First-principles data

formula & space group & theory & computed band gap [eV] & expt. \\
\hline
tetragonal Ba₈Ag₂SnTe₅ & I4/mmm & hybrid DFT (HSE06) & 0.11 & - \\
orthorhombic Cs₂PdSb₂ & Cmcm & hybrid DFT (HSE06) & 1.25 & - \\
orthorhombic GeS & Pnma & hybrid DFT (HSE06) & 1.01 & band gap = 1.8 eV (300 K) \\
cubic TlSrHfSbO₆ & F-43m & G0W0 with spin-orbit coupling & 4.24 & - \\
luzonite Cu₃AsS₄ & - & an optimally tuned hybrid with spin-orbit coupling & 1.15 & band gap = 1.2 eV \\
tetragonal BiCuSnO₂S & P4/nmm & hybrid DFT (HSE06) & 1.50 & - \\
cubic NiIrSi & F-43m & DFT (r2SCAN) & 0.00 & - \\
InAlSi2Se4S2 & C2 & hybrid DFT (HSE06) & 2.06 & - \\
triclinic La₇Cu₈GaO₁₆ & P-1 & r2SCANh & 2.96 & - \\
LiZn2BS4 & I-4 & hybrid DFT (HSE06) & 3.94 & - \\
orthorhombic PoO(TeO₃) & Ima2 & hybrid DFT (HSE06) & 3.95 & - \\
monoclinic Zn₂TeS & Cm & hybrid DFT (HSE06) & 2.11 & ZnS0.5Te0.5 (alloy): band gap = 2.36 eV \\
Y2Ge2O7 & P41212 & hybrid DFT (HSE06) & 5.87 & - \\
tetragonal Hf₃TeSe & I4mm & r2SCAN+rVV10 & 0.00 & - \\
cubic NaBaHO & F-43m & r2SCAN+rVV10 & 2.84 & - \\
triclinic K₁₂PdTi₁₁S₃₀ & P1 & r2SCANh & 1.30 & - \\